Computed values

Within HSE06 hybrid DFT, BaAgAs [P63/mmc] is found to have a calculated smallest direct gap of 0.590 eV.
Within GGA-PBEsol, InZn [Pmma] is found to have an electronic density of states near the Fermi level (within about 0.2 eV) of 0.389 states/eV per atom and a Fermi velocity averaged over the Fermi surface of 11.83 10⁵ m/s.
TiSnPbSrO₆ [I4̄] was studied in GGA-PBE, where its calculated smallest direct gap equals 3.019 eV.
Within r2SCAN meta-GGA, Ga5AlAs6 [R3] (+1.2% biaxial strain in the (0001) plane) is found to have a mean atomic volume of 23.2 Å³ per atom.
Within HSE06@PBE, barium hexafluorostannate (BaSnF₆) [R3̄] (+1.5% biaxial strain in the (0001) plane) is found to have a calculated electronic band gap of 7.66 eV.
Within rev-vdW-DF2, ScInN₂ [P4/mmm] (on the lattice of YScN2) (remark: doubtful) is found to have an electronic density of states near the Fermi level (within about 0.2 eV) of 0.012 states/eV per atom.
Within PBE+D3(BJ), Hf₂SSeTe₂ [P3m1] (P3m1 order with 20% unlike pairs) is found to have an electronic density of states near the Fermi level (within about 0.4 eV) of 0.221 states/eV per atom.
SrCaNF [R3m] was studied in GGA-PBEsol (remark: without LO-TO splitting), where its top zone-centre optical mode equals 453 cm^-1.
SnMg₂S₃ [Immm] was studied in PBE+D3(BJ), where its E_form equals -1.14 eV per atom.
In the lab, unstrained LuH2 (Fm-3m) shows a highest zone-centre phonon of 1200 cm⁻¹ (powder, Raman spectroscopy). Within CHGNet 0.3.0 (machine-learned potential), fluorite-type lutetium dihydride [Fm3̄m] (+1% biaxial strain in the (111) plane, other dimensions held) (remark: without LO-TO splitting) is found to have a top zone-centre optical mode of 741 cm^-1.
Cu2IrGa [Fm-3m] was studied in GGA-PBE, where its electronic density of states near the Fermi level (within about 0.2 eV) equals 0.449 states/eV per atom and its Fermi velocity averaged over the Fermi surface equals 6.816 10⁵ m/s.
A sheet of Bi2SSeTe was studied in GGA-PBE (remark: doubtful), where its ionisation energy equals 5.90 eV.
Within GGA-PBEsol, InTlAsBr [Fmmm] (-1% biaxial strain in the (100) plane) is found to have a lattice constant a of 7.100 Å, a unit cell dimension b of 10.72 Å, a cell length c of 11.53 Å, a ρ of 7.178 g cm⁻³, a mean nearest-neighbour distance of 2.844 Å and a shortest As–neighbor distance in the first coordination shell of 2.651 Å.
Within EAM (force field), CuCo [C2/m] (C2/m order) is found to have a G_VRH of 60.65 GPa, a modulus of elasticity (Hill average) of 158.5 GPa, an ω_max(Γ) of the simulation cell of 301.4 cm^-1, a relative energy vs. Cm ordering of 0.398 meV atom⁻¹, a Poisson's ratio ν_H in the Hill approximation of 0.306 and a polycrystalline longitudinal sound velocity of 4.950 km s⁻¹.
In₅Ag₄Au₃ [P3m1] was studied in DFT-LDA, where its electronic density of states near the Fermi level (within about 0.4 eV) equals 0.343 states/eV per atom.
Within DFT-LDA, Ga₂TeSe [P6̄m2] (-2.4% biaxial strain in the (0001) plane) is found to have a strain energy of 10.23 meV atom⁻¹ and an average in-plane normal stress (+ tensile, − compressive) of -2.702 GPa.